Computed values

Compound & Symmetry & Case & experiment & Theory & Remark & Result \\
\hline
lithium silver fluoride LiAg$_{2}$F$_{4}$ & Fd$\bar{3}$m & - & - & DFT (r2SCAN) & - & lattice constant a 9.129 Å; density 5.215 g/cm³; mean distance to the nearest neighbour 2.021 Å \\
zirconium platinum sulfide Zr$_{2}$PtS$_{6}$ & P$\bar{3}$1m & under biaxial strain of -1% in the (0001) plane & - & HSE06+D3 & - & lattice constant a 6.094 Å; lattice constant c 6.141 Å; density 4.791 g/cm³; mean distance to the nearest neighbour 2.442 Å; shortest distance from Pt to its first shell of neighbours 2.413 Å; longest distance from Pt to its first shell of neighbours 2.413 Å \\
plutonium ruthenium boride PuRu$_{3}$B$_{2}$ & P6/mmm & - & - & DFT-PBEsol & - & lattice constant a 5.488 Å; lattice constant c 2.924 Å; density 12.39 g/cm³; mean distance to the nearest neighbour 2.284 Å \\
ordered Rb$_{0.8}$K$_{0.2}$H & R$\bar{3}$m & - & - & hybrid DFT (HSE06) & - & lattice constant a 4.208 Å; lattice constant c 51.58 Å; density 2.432 g/cm³; mean distance to the nearest neighbour 2.967 Å \\
Ga2SeS & P21/m & - & - & r2SCAN+D3(BJ) & - & lattice constant a 6.360 Å; lattice constant b 3.676 Å; lattice constant c 8.196 Å; density 4.504 g/cm³; mean distance to the nearest neighbour 2.365 Å; β of the conventional cell 105.4 ° \\
cobalt silicide Co$_{3}$Si & P6$_{3}$/mmc & [1$\bar{1}$00] axis strained uniaxially by -3% & unstrained Co3Si (P63/mmc): a = 4.98, c = 4.07 Å (powder) & DFT (r2SCAN) & - & lattice constant a 4.796 Å; lattice constant c 3.931 Å; density 8.517 g/cm³; mean distance to the nearest neighbour 2.392 Å; shortest distance from Co to its first shell of neighbours 2.391 Å; longest distance from Co to its first shell of neighbours 2.475 Å \\
NbPt$_{2}$SSe$_{5}$ & P3m1 & at 3 GPa & - & r2SCAN+D3(BJ) & - & lattice constant a 3.601 Å; lattice constant c 15.99 Å; density 8.417 g/cm³; mean distance to the nearest neighbour 2.506 Å; shortest distance from S to its first shell of neighbours 2.405 Å; longest distance from S to its first shell of neighbours 2.405 Å \\
Cr-Fe compound Cr$_{3}$Fe$_{5}$ & Cmmm & under biaxial strain of +1% in the (001) plane & - & DFT-PBEsol & doubtful & lattice constant a 7.016 Å; lattice constant b 7.026 Å; lattice constant c 3.428 Å; density 8.554 g/cm³; mean distance to the nearest neighbour 2.443 Å; shortest distance from Cr to its first shell of neighbours 2.428 Å \\
SbIn$_{3}$S$_{4}$Te$_{2}$ & Cm & [001] axis strained uniaxially by -0.8% & - & hybrid DFT (HSE06) & - & lattice constant a 13.15 Å; lattice constant b 7.625 Å; lattice constant c 8.209 Å; density 4.271 g/cm³; mean distance to the nearest neighbour 2.535 Å; shortest distance from Te to its first shell of neighbours 2.723 Å \\
Mg-Zr-Pd-Pt compound Mg$_{4}$Zr$_{4}$Pd$_{7}$Pt & Cm & - & - & DFT (r2SCAN) & - & lattice constant a 18.76 Å; lattice constant b 4.387 Å; lattice constant c 7.597 Å; density 8.145 g/cm³; mean distance to the nearest neighbour 2.695 Å; β of the conventional cell 113.8 ° \\
LiFeBr$_{2}$I$_{2}$ & C2 & - & - & hybrid DFT (HSE06) & - & lattice constant a 9.088 Å; lattice constant b 11.23 Å; lattice constant c 6.378 Å; density 3.355 g/cm³; mean distance to the nearest neighbour 2.455 Å; β of the conventional cell 133.6 ° \\
Sc$_{4}$SbTe$_{4}$ & C2/m & [001] axis strained uniaxially by -1% & - & DFT (r2SCAN) & - & lattice constant a 13.80 Å; lattice constant b 4.150 Å; lattice constant c 10.09 Å; density 5.374 g/cm³; mean distance to the nearest neighbour 2.910 Å; shortest distance from Te to its first shell of neighbours 2.896 Å \\
Mg-Ag-Al-Ga compound Mg$_{12}$Ag$_{2}$AlGa & Cmmm & under biaxial strain of +1% in the (001) plane & - & DFT-PBEsol & - & lattice constant a 6.485 Å; lattice constant b 16.07 Å; lattice constant c 6.307 Å; density 3.052 g/cm³; mean distance to the nearest neighbour 2.940 Å; shortest distance from Al to its first shell of neighbours 2.898 Å \\
KPH & P1 & - & - & hybrid DFT (HSE06) & doubtful: two programs disagree under PBEsol & lattice constant a 5.088 Å; lattice constant b 6.000 Å \\
tantalum vanadium silicide TaV$_{2}$Si$_{6}$ & C222 & - & - & DFT (r2SCAN) & - & lattice constant a 4.655 Å; lattice constant b 7.987 Å; lattice constant c 6.402 Å; density 6.297 g/cm³; mean distance to the nearest neighbour 2.488 Å; shortest distance from Ta to its first shell of neighbours 2.585 Å \\
infinite-layer SrCuO$_{2}$ & P4/mmm & - & a = 3.925 Å (synthesised at high pressure and temperature); SrCuO2 (Cmcm): density 5.32 g/cm³ (single crystal, X-ray density) & DFT-PBEsol & - & lattice constant a 3.904 Å; lattice constant c 3.423 Å; density 5.829 g/cm³; mean distance to the nearest neighbour 2.113 Å \\
Lu$_{4}$AsTe$_{3}$ & Cmmm & at 1.5 GPa & - & DFT (r2SCAN) & - & lattice constant a 8.446 Å; lattice constant b 11.85 Å; lattice constant c 4.146 Å; density 9.267 g/cm³; mean distance to the nearest neighbour 2.857 Å; shortest distance from Te to its first shell of neighbours 2.967 Å \\
Zr-Ga compound Zr$_{3}$Ga$_{4}$ & Immm & under biaxial strain of -1% in the (001) plane & - & DFT (r2SCAN) & - & lattice constant a 3.784 Å; lattice constant b 3.871 Å; lattice constant c 17.54 Å; density 7.144 g/cm³; mean distance to the nearest neighbour 2.582 Å; shortest distance from Zr to its first shell of neighbours 2.800 Å \\
Cd2Zn5S7 & R3m & - & - & DFT (r2SCAN) & - & lattice constant a 3.893 Å; lattice constant c 67.74 Å; density 4.348 g/cm³; mean distance to the nearest neighbour 2.358 Å \\
high-pressure clinoenstatite (magnesium metasilicate) & - & - & MgSiO3 (enstatite, Pbca): density 3.2 g/cm³ (approximate value) & hybrid DFT (HSE06) & - & lattice constant a 9.413 Å; lattice constant b 8.840 Å; lattice constant c 5.001 Å; density 3.287 g/cm³; mean distance to the nearest neighbour 1.696 Å; β of the conventional cell 102.8 ° \\
Co-Ga compound Co$_{5}$Ga & Cmmm & FM ordering & - & DFT-PBEsol & - & lattice constant a 3.518 Å; lattice constant b 10.50 Å; lattice constant c 3.496 Å; density 9.372 g/cm³; mean distance to the nearest neighbour 2.422 Å \\
C20H17N3O3 & P1 & - & a = 5.707, b = 8.886, c = 9.503 Å (single crystal, 293 K, single-crystal X-ray diffraction, on the paper's own axes) & HSE06+D3 & - & lattice constant a 5.510 Å; lattice constant b 8.875 Å; lattice constant c 9.346 Å; density 1.377 g/cm³; mean distance to the nearest neighbour 1.137 Å; shortest distance from H to its first shell of neighbours 1.054 Å \\
zirconium vanadium carbide Zr$_{2}$V$_{2}$C$_{3}$ & C2/m & - & - & DFT (r2SCAN) & - & lattice constant a 10.91 Å; lattice constant b 3.177 Å; lattice constant c 5.311 Å; density 6.109 g/cm³; mean distance to the nearest neighbour 2.096 Å; β of the conventional cell 108.8 ° \\
V3Cr3Ge2 & Pmm2 & - & - & DFT (r2SCAN) & - & lattice constant a 4.627 Å; lattice constant b 4.632 Å; lattice constant c 4.630 Å; density 7.599 g/cm³; mean distance to the nearest neighbour 2.375 Å \\
CaIn$_{2}$SiO$_{6}$ & Cc & under biaxial strain of -3.6% in the (001) plane & - & DFT (r2SCAN) & - & lattice constant a 10.39 Å; lattice constant b 8.800 Å; lattice constant c 5.669 Å; density 5.239 g/cm³; mean distance to the nearest neighbour 1.887 Å; shortest distance from O to its first shell of neighbours 1.605 Å \\
Sn$_{3}$SeTe$_{2}$ & P$\bar{3}$m1 & [0001] axis strained uniaxially by -1% & - & DFT (r2SCAN) & - & lattice constant a 4.441 Å; lattice constant c 10.69 Å; density 6.277 g/cm³; mean distance to the nearest neighbour 3.101 Å; shortest distance from Se to its first shell of neighbours 3.035 Å; longest distance from Se to its first shell of neighbours 3.035 Å \\
titanium molybdenum tantalum carbide TiMoTaC$_{3}$ & P3m1 & at 16 GPa & - & DFT (r2SCAN) & - & lattice constant a 3.057 Å; lattice constant c 7.476 Å; density 9.901 g/cm³; mean distance to the nearest neighbour 2.152 Å; shortest distance from Ti to its first shell of neighbours 2.128 Å; longest distance from Ti to its first shell of neighbours 2.161 Å \\
Zr-Pd-Ni-Al compound Zr$_{3}$Pd$_{2}$NiAl$_{3}$ & P$\bar{6}$2m & - & - & DFT (r2SCAN) & - & lattice constant a 7.082 Å; lattice constant c 3.537 Å; density 6.768 g/cm³; mean distance to the nearest neighbour 2.637 Å; shortest distance from Ni to its first shell of neighbours 2.464 Å; longest distance from Ni to its first shell of neighbours 2.464 Å \\
MgZnSSe & P2/m & at 6 GPa & - & DFT (r2SCAN) & - & lattice constant a 6.314 Å; lattice constant b 3.640 Å; lattice constant c 6.320 Å; density 4.870 g/cm³; mean distance to the nearest neighbour 2.553 Å; shortest distance from Se to its first shell of neighbours 2.603 Å \\
Cu-Ni-Au-In compound CuNi$_{2}$AuIn$_{2}$ & Cmmm & - & - & DFT (r2SCAN) & - & lattice constant a 5.324 Å; lattice constant b 8.772 Å; lattice constant c 4.382 Å; density 9.859 g/cm³; mean distance to the nearest neighbour 2.587 Å; shortest distance from Au to its first shell of neighbours 2.565 Å \\
PN$_{2}$Cl$_{5}$ & P1 & - & - & HSE06+D3 & - & lattice constant a 6.100 Å; lattice constant b 6.182 Å; lattice constant c 6.517 Å; density 1.698 g/cm³; mean distance to the nearest neighbour 1.812 Å; shortest distance from N to its first shell of neighbours 1.102 Å \\
Sr-Ir-Ni compound SrIrNi & Imma & [100] axis strained uniaxially by -0.8% & - & DFT (r2SCAN) & - & lattice constant a 5.205 Å; lattice constant b 5.388 Å; lattice constant c 7.607 Å; density 10.54 g/cm³; mean distance to the nearest neighbour 2.783 Å; shortest distance from Ni to its first shell of neighbours 2.669 Å \\